Benchmark for Dy2Te5O13 (P-1)

Volume. Experiment gives 15.40 Å³/atom (diffraction). Calculations give 15.02 Å³/atom with r²SCAN+rVV10.